Compound, Space group, Case, Functional, Result, observed
trigonal Ag9In5, "P3m1, trigonal", "substitutional Cd on the In site (site 4 of 5), with 20% cadmium", DFT (r2SCAN), a-axis length 3.019 Å; cell parameter along the c axis 35.44 Å; average of the 6 shortest interatomic distances from the doping site 3.019 Å; relative variation of the volume per atom -1.361 %, -
triclinic ordered ReSe0.5Te1.5, "P-1, triclinic", -, HSE06+D3, a-axis length 6.879 Å; cell parameter along the b axis 7.040 Å; cell parameter along the c axis 7.137 Å; theoretical density 9.550 g cm⁻³; mean nearest-neighbour distance 2.554 Å; mean interlayer spacing ⟨d⟩ 6.840 Å, -
MgSc3S, Pm-3m, -, DFT (r2SCAN), a-axis length 4.871 Å, -
GeNbSc, -, "thin (001)-oriented layer, film thickness ~7 Å, plane indexed on the ordered lattice", DFT (PBEsol), a-axis length 3.875 Å; mean nearest-neighbour distance 2.767 Å; separation of the outermost nuclei along the surface normal 4.989 Å, -
rhombohedral BiF6Ni, "R-3, rhombohedral", "substitutional Mn on the Ni site, sublattice concentration 1/4", DFT (r2SCAN), a-axis length 5.245 Å; cell parameter along the c axis 14.49 Å; average of the 6 shortest interatomic distances from the doping site 1.812 Å; relative variation of the volume per atom -0.649 %, -
trigonal AsTe2Y3, "P-3m1, trigonal", -, DFT (r2SCAN), a-axis length 4.246 Å; cell parameter along the c axis 10.66 Å, -
triclinic AsAuS4, "P-1, triclinic", -, r2SCAN+D3(BJ), a-axis length 5.782 Å; cell parameter along the b axis 7.132 Å; cell parameter along the c axis 8.010 Å, -
SnSi11, Pm, "B substituting for Si (site 6 of 11), 1 in 22", DFT (r2SCAN), a-axis length 6.723 Å; cell parameter along the b axis 3.819 Å; cell parameter along the c axis 9.537 Å; average of the 4 shortest interatomic distances from the doping site 2.114 Å; relative variation of the volume per atom -3.798 %, -
orthorhombic perovskite LaO3Sc, -, -, DFT (r2SCAN), a-axis length 5.796 Å; cell parameter along the b axis 8.097 Å; cell parameter along the c axis 5.678 Å, "a = 5.791, b = 8.095, c = 5.68 Å (diffraction, on the paper's own axes)"
rhombohedral Co5PdPt2, "R3m, rhombohedral", -, DFT (r2SCAN), a-axis length 2.645 Å; cell parameter along the c axis 50.39 Å, -
3R-AlCuO2, -, "substitutional Cr on the Al site, sublattice concentration 1/16", hybrid DFT (HSE06), a-axis length 2.863 Å; cell parameter along the c axis 16.93 Å; average of the 6 shortest interatomic distances from the doping site 1.973 Å; relative variation of the volume per atom 0.620 %, -
trigonal InSiTe3, "P-31m, trigonal", "substitutional Sn on the Si site, sublattice concentration 1/6", r2SCAN+D3(BJ), a-axis length 7.129 Å; cell parameter along the c axis 7.253 Å; average of the 4 shortest interatomic distances from the doping site 2.674 Å; relative variation of the volume per atom 1.739 %, -
IrAsTe, P213, "O substituting for As, 1 in 8", DFT (r2SCAN), a-axis length 6.180 Å; average of the 4 shortest interatomic distances from the doping site 2.499 Å; relative variation of the volume per atom -1.175 %, -
trigonal ordered In0.25Al0.75As, "P3m1, trigonal", -, hybrid DFT (HSE06), a-axis length 4.078 Å; cell parameter along the c axis 13.42 Å; theoretical density 4.255 g cm⁻³; mean nearest-neighbour distance 2.479 Å; shortest interatomic distance d_min 2.452 Å, -
ThGe, Fm-3m, -, DFT (r2SCAN), a-axis length 6.090 Å, a = 6.046 Å (NaCl type)
monoclinic CuGe4La2Pt, "C2, monoclinic", "substitutional Zr on the La site (next to 4 Cu, 10 Ge and 1 Pt), sublattice concentration 1/8", DFT (r2SCAN), a-axis length 4.381 Å; cell parameter along the b axis 17.11 Å; cell parameter along the c axis 4.343 Å; average of the 15 shortest interatomic distances from the doping site 3.226 Å; relative variation of the volume per atom -1.684 %, -
rhombohedral GeMgO6Sn2, "R3, rhombohedral", -, DFT (r2SCAN), a-axis length 5.393 Å; cell parameter along the c axis 14.60 Å, -
tetragonal GaNi6W, "P4/mmm, tetragonal", "substitutional Si on the Ga site, sublattice concentration 1/4", DFT (r2SCAN), a-axis length 3.562 Å; cell parameter along the c axis 7.104 Å; average of the 12 shortest interatomic distances from the doping site 2.489 Å; relative variation of the volume per atom -0.606 %, -
monoclinic Se2SnSr, "Cm, monoclinic", -, hybrid DFT (HSE06), a-axis length 6.220 Å; cell parameter along the b axis 6.164 Å; cell parameter along the c axis 6.229 Å; theoretical density 5.066 g cm⁻³; mean nearest-neighbour distance 2.863 Å; Se–neighbour distance averaged over the 6 closest atoms 3.109 Å, -
Nb3Ga2C, P4132, "V substituting for Nb, 1 in 12", DFT (r2SCAN), a-axis length 7.025 Å; average of the 2 shortest interatomic distances from the doping site 2.097 Å; relative variation of the volume per atom -1.390 %, -
At2Cd, -, ultrathin sheet, DFT (r2SCAN), a-axis length 4.393 Å; separation of the outermost nuclei along the surface normal 3.576 Å, -
orthorhombic CdF7TlZr, "Cmcm, orthorhombic", "substitutional Zn on the Cd site, sublattice concentration 1/4", hybrid DFT (HSE06), a-axis length 6.790 Å; cell parameter along the b axis 11.26 Å; cell parameter along the c axis 8.433 Å; average of the 7 shortest interatomic distances from the doping site 2.220 Å; relative variation of the volume per atom -2.223 %, -
Ba2Ga3Al4Ge, P-4m2, "Cu substituting for Ge, 1 in 4", DFT (r2SCAN), a-axis length 4.556 Å; cell parameter along the c axis 10.86 Å; average of the 4 shortest interatomic distances from the doping site 2.560 Å; relative variation of the volume per atom -0.929 %, -
BaBeAsH, P3m1, -, hybrid DFT (HSE06), a-axis length 4.110 Å; cell parameter along the c axis 4.989 Å; theoretical density 5.056 g cm⁻³; mean nearest-neighbour distance 1.950 Å; As–neighbour distance averaged over the 3 closest atoms 2.412 Å, -
hexagonal Sn3Ti5, "P6_3/mcm, hexagonal", "substitutional Ge on the Sn site, sublattice concentration 1/12", DFT (r2SCAN), a-axis length 8.007 Å; cell parameter along the c axis 5.411 Å; average of the 11 shortest interatomic distances from the doping site 2.825 Å; relative variation of the volume per atom -1.242 %, -
cubic GeMoV6, "Pm-3, cubic", -, DFT (r2SCAN), a-axis length 4.783 Å; theoretical density 7.195 g cm⁻³; mean nearest-neighbour distance 2.446 Å; Ge–neighbour distance averaged over the 12 closest atoms 2.679 Å, -
triclinic As2HgO7Sr, "P-1, triclinic", -, hybrid DFT (HSE06), a-axis length 5.845 Å; cell parameter along the b axis 7.339 Å; cell parameter along the c axis 7.557 Å, "a = 5.805, b = 7.248, c = 7.524 Å (single crystal, single-crystal X-ray diffraction, on the paper's own axes)"
HNiOCl, Cm, -, DFT (PBEsol), a-axis length 5.623 Å; cell parameter along the b axis 3.247 Å; cell parameter along the c axis 5.823 Å, -
Ga4BAs5, R3m, "Si substituting for B, 1 in 4", DFT (r2SCAN), a-axis length 3.934 Å; cell parameter along the c axis 47.82 Å; average of the 4 shortest interatomic distances from the doping site 2.505 Å; relative variation of the volume per atom 1.943 %, -
orthorhombic Au2PRbSe4, "I222, orthorhombic", -, hybrid DFT (HSE06), a-axis length 6.436 Å; cell parameter along the b axis 8.527 Å; cell parameter along the c axis 9.013 Å; theoretical density 5.547 g cm⁻³; mean nearest-neighbour distance 2.464 Å; shortest interatomic distance d_min 2.233 Å, -
21R-CSi, "R3m, rhombohedral", "substitutional Se on the C site (site 1 of 7), with 3.57% selenium", DFT (r2SCAN), a-axis length 3.103 Å; cell parameter along the c axis 53.43 Å; average of the 4 shortest interatomic distances from the doping site 2.316 Å; relative variation of the volume per atom 2.664 %, -
Ru4IrNi2, P3m1, -, DFT (r2SCAN), a-axis length 2.680 Å; cell parameter along the c axis 29.00 Å, -